{"formula": "ilmenite NiTiO3", "sg": "R-3", "case": "+3% uniaxial strain along [1-100]", "xc": "DFT-HSE06", "remark": "not the ground state; without LO-TO splitting", "maximum zone-center phonon frequency (no LO-TO splitting) [cm^-1]": 714, "observed": "unstrained NiTiO3 (R-3): highest zone-centre phonon = 705 cm⁻¹ (powder, Raman spectroscopy)"}